Computed values

In experiments on LiFeO2 (I41/amd), a = 4.047, c = 8.746 Å (powder, 295 K, time-of-flight neutron diffraction). In experiments on LiFeO2 (cubic, Fm-3m), the density is 4.368 g/cm³ (single crystal). According to PBEsol, lithium iron(III) oxide [I4₁/amd, No. 141] has a lattice constant a of 3.990 Å, a c-axis lattice parameter of 8.167 Å, a density of 4.842 g/cm³, a mean NN distance of 1.971 Å and a smallest interatomic separation of 1.963 Å.